{"compound": "intermetallic Ag2CuSn", "space_group": "Pmn2_1", "method": "PET-OMat-S (machine-learned potential)", "lowest optical phonon at the zone centre (negative if imaginary) [cm⁻¹]": 54.17}
{"compound": "intermetallic RuAl", "system": "(110)-oriented film, about 11 Å thick, with Si for the outermost Al", "method": "PBE", "density of states within about 0.2 eV of the Fermi level [states/eV per atom]": 0.768}
{"compound": "fluorite-type CoSi2", "space_group": "Fm-3m", "system": "(111) surface, 9.3 Å film", "method": "PBE", "mean distance to the nearest neighbour [Å]": 2.308, "distance between the film's outermost nuclei [Å]": 7.666, "shortest distance between two atoms [Å]": 2.292}
{"compound": "tantalum ruthenium boride Ta3Ru5B2", "space_group": "P4/mbm", "system": "Ti incorporated on the Ta sublattice (Ti_Ta) (8-fold site), 1 in 12", "method": "PBE", "density of states within about 0.4 eV of the Fermi level [states/eV per atom]": 0.225}
{"compound": "alpha-CsHF2", "space_group": "I4/mcm", "method": "PBEsol", "formation energy [eV per atom]": -2.3, "experiment": "formation enthalpy -923.9 kJ/mol (298.15 K, evaluated thermochemical table)"}
{"compound": "Al6C3N2", "space_group": "R-3m", "system": "Cl incorporated on the N sublattice (Cl_N), 1 in 6", "method": "PBE", "remark": "doubtful: the moment doesn't fit the electron count, so bands are partly filled on this k-mesh", "net spin moment of the cell [μB]": 1.079, "largest spin moment on one atom [μB]": 0.020}
{"compound": "CLi2O3", "space_group": "C2/m", "method": "PBEsol", "volume [Å³ per atom]": 9, "experiment": "CLi2O3 (C2/c): volume 9.73 Å³/atom (diffraction)"}
{"compound": "Bi2Sb4Se9", "system": "nanosheet", "method": "HSE06+D3(BJ)", "ionization potential [eV]": 5.8}